Calculated properties

Crystal; Symmetry; Case; Method; Remark; Mean atomic volume [Å³/atom]; experimental value
SnSi4C5; R3m; -; GFN1-xTB (tight binding); -; 11.7; -
beta-MoSi2; -; -; DFT-PBEsol; -; 13.2; MoSi2 (I4/mmm): volume 13.42 Å³/atom (diffraction)
Hf2ZrTiO8; Cm; -1.5% uniaxial strain along [001]; DFT-PBEsol; -; 13.2; -
AlIn2P2As; Imm2; -3% axial strain in the [010] direction; DFT-PBE; -; 25.1; -
Ge3Si5; Cm; at 8 GPa; GFN1-xTB (tight binding); -; 21.1; -
InBr3; P-3m1; at 12 GPa; MACE-MPA-0 (machine-learned potential); -; 25.5; InBr3 (C2/m) at ambient pressure: volume 30.33 Å³/atom (diffraction)
cubic PbCsF3; -; -1% axial strain in the [111] direction; DFT-PBE; -; 23.1; unstrained PbCsF3 (Pm-3m): volume 22.12 Å³/atom (diffraction)
In2PAs; P-4m2; +2% uniaxial strain along [001]; DFT-PBEsol; -; 26.9; -
GaB2N2P; P3m1; -; DFT-PBE; -; 10.0; -
ZrGeO4; I-4m2; biaxial ε∥ = +1.5%, (110) plane; DFT (r2SCAN); -; 12.6; unstrained ZrGeO4 (I41/a): volume 10.41 Å³/atom (diffraction)
NbTaO5; Pm; -3% axial strain in the [001] direction; DFT-PBE; -; 14.0; -
pyrite RuS2; Pa-3; at 6 GPa; MACE-MPA-0 (machine-learned potential); -; 15.0; RuS2 (Pa-3) at ambient pressure: volume 14.72 Å³/atom (diffraction)
ScGaN2; R-3m; -1% biaxial strain in the (0001) plane; PET-OMat-S (machine-learned potential); -; 10.5; -
ZrSiS; P4/nmm; biaxial ε∥ = -0.5%, (001) plane; MACE-MPA-0 (machine-learned potential); -; 16.7; unstrained ZrSiS (P4/nmm): volume 16.86 Å³/atom (diffraction)
SrBaF4; R-3m; -; PW91; -; 18.5; -
GeBiSbSe4; I-4m2; -; DFT-PBEsol; -; 26.3; -
NbTiO4; Cmmm; biaxial ε∥ = +3%, (001) plane; DFT-PBEsol; -; 11.4; -
GeSiN2O; Cc; -; DFT-PBEsol; -; 12.9; -
Y2Sc2AlInN6; P2/m; -3% biaxial strain in the (001) plane; PET-OMAD-S+D3(BJ) (machine-learned potential); -; 11.3; -
LaVO3; R-3c; -; DFT-PBEsol; -; 11.8; LaVO3 (Pnma): volume 12.08 Å³/atom (diffraction)
AlSb; P63/mmc; -; TPSS; -; 23.5; AlSb (F-43m): volume 28.86 Å³/atom (diffraction)
ZnHgSTe; P3m1; at 6 GPa; SevenNet-0 (machine-learned potential); -; 24.9; -
Sn3C2Ge; Cmc21; -; DFT-PBEsol; -; 19.2; -
NaKGeF6; F-43m; -; PET-MAD-S 1.6 (machine-learned potential); -; 14.7; -
Sr2H3I; P-3m1; +2% axial strain in the [1-100] direction; DFT-PBE; -; 20.3; -
AgSbVO4; P4322; -; PBE+U; -; 13.8; -
GeSi4C5; I-4m2; -; DFT-PBEsol; -; 10.6; -
LiCuBr2; P-4m2; -0.75% biaxial strain in the (001) plane; PBE+D3; doubtful: it relaxed to a cell whose proportions differ from the given one's by over 8%; 22.0; -
AlPO4; I-4; biaxial ε∥ = -0.75%, (001) plane; DFT (LDA); -; 14.3; unstrained AlPO4 (I-4): volume 12.94 Å³/atom (diffraction)
GaIn2S3; Immm; biaxial ε∥ = +1.5%, (001) plane; DFT (r2SCAN); -; 21.7; -
NbTaK2O6; Fm-3m; -; DFT (r2SCAN); -; 12.8; -
rhombohedral Al4C3; -; -; AM05; -; 11.6; volume 11.42 Å³/atom (diffraction)